Calculated properties

| Compound | Symmetry | System | measured | Method | Remark | V/N [Å³/atom] |
|---|---|---|---|---|---|---|
| Sn₂PI | Pmc2₁ | -2.25% biaxial strain in the (100) plane | - | rev-vdW-DF2 | - | 30.4 |
| AlB2-type VB2 | P6/mmm | +1.6% uniaxial strain along [1-100] | unstrained VB2 (P6/mmm): volume 7.93 Å³/atom (295 K, diffraction) | DFT-PBE | - | 7.9 |
| Sn | R3̄ | - | Sn (I41/amd): volume 27.06 Å³/atom (298 K, diffraction) | SevenNet-l3i5 (machine-learned potential) | doubtful: this method may have relaxed the cell to another structure than the given one | 32.5 |
| ferroelectric LiNbO₃ | - | +3% biaxial strain in the (11-20) plane | unstrained LiNbO3 (R3c): volume 10.62 Å³/atom (300 K, diffraction) | DFT-PBEsol | - | 10.9 |
| alpha-WC | - | - | volume 10.32 Å³/atom (diffraction) | DFT-PBEsol | - | 10.3 |
| KBBF (KBe₂BO₃F₂) | R32 | - | volume 11.78 Å³/atom (diffraction) | DFT-PBE | - | 12.4 |
| tetragonal AgI | P4/nmm | +1.5% biaxial strain in the (001) plane | unstrained AgI (P6mm): volume 34.45 Å³/atom (diffraction) | PBE+D3 | - | 31.9 |
| Al₄PSb₂As | Pm | - | - | MACE-MPA-0 (machine-learned potential) | - | 25.5 |
| BaCaW2O8 | I-4 | at 5 GPa | - | PET-OMat-S (machine-learned potential) | - | 14.6 |
| FeTeSe | Pmn2₁ | - | - | DFT-r2SCAN | - | 18.8 |
| TiO₂-II | - | - | TiO2 (P42/mnm): volume 10.39 Å³/atom (300 K, diffraction) | DFT-PBEsol | - | 10.2 |
| HfRu2N3 | P-3m1 | - | - | DFT-PBEsol | - | 10.0 |
| MgZn3O4 | P3m1 | -3.6% biaxial strain in the (0001) plane | - | rigid-ion Morse (force field) | - | 11.4 |
| HgZnSSe | R3m | - | - | DFT-PBEsol | - | 23.8 |
| RuNiCu | Fmm2 | at 10 GPa | - | DFT-PBE | - | 12.0 |
| ZrNi4Zn | F-43m | - | - | PET-OMat-S (machine-learned potential) | - | 12.9 |
| Sc₂CuS₃Se | P6̄m2 | +0.75% uniaxial strain along [11-20] | - | PBE+D3(BJ) | - | 20.9 |
| MgGe₃Zn₂O₆ | P3m1 | - | - | SevenNet-0 (machine-learned potential) | - | 14.4 |
| MgGe₂SnTe₅ | P3m1 | - | - | DFT (LDA) | - | 26.6 |
| CoCu | P6̄m2 | - | - | DFT-PBE | - | 11.5 |
| pyrite-type PdSe₂ | - | started as pyrite | PdSe2 (Pbca): volume 21.20 Å³/atom (diffraction) | rVV10 | - | 21.2 |
| MoS₃ | Imma | - | - | DFT-PBEsol | - | 18.6 |
| HInO₂ | Pmn2₁ | -2.4% biaxial strain in the (001) plane | unstrained HInO2 (Pmn21): volume 9.80 Å³/atom (diffraction) | r²SCAN+D4 | - | 9.7 |
| HfZrTi2Si4 | Pm | - | - | RPBE | - | 16.6 |
| Ni₈Pb₂Sb | P4/mmm | - | - | DFT-PBE | - | 14.3 |
| wurtzite CuCl | - | - | volume 21.25 Å³/atom (diffraction) | GFN1-xTB (tight binding) | - | 20.9 |
| Hf3ZrS6Se2 | Pm | +3% biaxial strain in the (001) plane | - | PET-MAD-S 1.6+D3(BJ) (machine-learned potential) | - | 24.1 |
| BaFe2P2I2 | Immm | no spin | - | DFT-PBEsol | - | 25.7 |
| ordered InP₀.₄Sb₀.₆ | R3m | - | - | PET-OMat-S (machine-learned potential) | - | 32.4 |
| CaSn | Cmcm | - | - | PBE+D3(BJ) | - | 29.7 |
| TaNb₃W₄Mo₄ | Cm | -1.5% uniaxial strain along [100] | - | DFT-PBE | - | 16.5 |
| ScMn₂Sb₂ | P3̄m1 | +1.2% biaxial strain in the (0001) plane | - | DFT-PBEsol | - | 21.3 |